hybrid DFT (HSE06) run on YVO2(SeO3)2 (Aem2) finished: calculated smallest direct band-gap energy Eg,dir = 2.56 eV, calculated electronic band gap Eg with SOC included = 2.54 eV; vs experimental value: band gap = 2.7 eV (powder, UV-vis diffuse reflectance)
hybrid DFT (HSE06) run on RbTlGeS₃ (C2/m, no. 12) finished: calculated smallest direct band-gap energy Eg,dir = 2.96 eV
hybrid DFT (HSE06) run on BaSr₂AlO₄F (I4/mcm, no. 140) finished: calculated smallest direct band-gap energy Eg,dir = 6.21 eV
HSEsol run on Cu₂AlBS₄ (I4̄, no. 82) finished: calculated smallest direct band-gap energy Eg,dir = 2.90 eV, mass per unit volume = 3.82 g cm⁻³, energy relative to competing phases = 12 meV/atom
hybrid DFT (HSE06) run on BaLaCuSe3 (Pnma) finished: calculated smallest direct band-gap energy Eg,dir = 1.94 eV
hybrid DFT (HSE06) run on Si₂Se (Cmce, no. 64) finished: calculated smallest direct band-gap energy Eg,dir = 0.68 eV
hybrid DFT (HSE06) run on Na5CoO2Se (P4/mmm) finished: calculated smallest direct band-gap energy Eg,dir = 2.71 eV
r²SCANh run on Hf₂ON₂ (P1, no. 1) finished: calculated smallest direct band-gap energy Eg,dir = 3.22 eV, calculated electronic band gap Eg with SOC included = 3.02 eV, mass per unit volume = 10.52 g cm⁻³, energy relative to competing phases = -2 meV/atom